TaGeAs (space group P4/nmm) by PBEsol => cell volume per atom 16.6 Å³ per atom
Cs2TiSnW2O8(AsO4)2 (space group P1) by r2SCAN => cell volume per atom 18.1 Å³ per atom
LiB$_6$C (space group Amm2) by HSE06 => cell volume per atom 7.5 Å³ per atom
SnCdCuGeSiAs$_5$ (space group P1) by r2SCAN+rVV10 => cell volume per atom 23.5 Å³ per atom
Nb$_3$NaO$_5$F$_6$ (space group C2/c) by r2SCANh => cell volume per atom 15.2 Å³ per atom
Li3GeSb3Te7 (space group R3) by r2SCAN => cell volume per atom 29.0 Å³ per atom
GePN$_3$ (space group Cc) by r2SCAN => cell volume per atom 12.0 Å³ per atom
Ti$_6$O$_{11}$ (space group P1) by r2SCAN+U => cell volume per atom 10.7 Å³ per atom; vs lab value: Ti6O11 (P-1): volume = 10.53 Å³/atom (diffraction)